Simulation summary

| formula | space group | system | functional | remark | result | observed |
|---|---|---|---|---|---|---|
| Br2Ti | Fm-3m, no. 225 | - | r2SCAN | - | maximum site-projected spin moment 1.680 μ_B | - |
| Pt3Si4Ti | Pm, no. 6 | (001) biaxial strain, ε = -2.25% | PBEsol | - | E_strain 12.48 meV atom⁻¹; mean biaxial stress (tension positive) -6.032 GPa | - |
| CdI2-type Se2Sn | - | - | PBE+D3 | - | min. optical phonon freq. at Γ (imag. as negative) 119.5 1/cm | - |
| L12 Fe3Pt | Pm-3m, no. 221 | under an applied pressure of 12 GPa | PBEsol | - | atomic volume 11.9 Å³ per atom | Fe3Pt (Pm-3m) at ambient pressure: volume = 12.97 Å³/atom (diffraction) |
| InN2Sc | P3m1, no. 156 | (0001)-plane biaxial strain: +3.6%, cell clamped out of plane | PBE | - | E_strain 35.77 meV atom⁻¹; mean biaxial stress (tension positive) 9.789 GPa | - |
| wurtzite SeZn | P6_3mc, no. 186 | - | PBE | doubtful | total (electronic + ionic) dielectric constant 10.5 | SeZn (zincblende, F-43m): static permittivity = 9.2 |
| CdCu2O4 | Fd-3m, no. 227 | - | LDA | - | E_form -0.83 eV/atom | - |
| AlGa2N4Sc | P-42m, no. 111 | - | PET-MAD-S 1.6 (machine-learned potential) | - | min. optical phonon freq. at Γ (imag. as negative) 195.2 1/cm | - |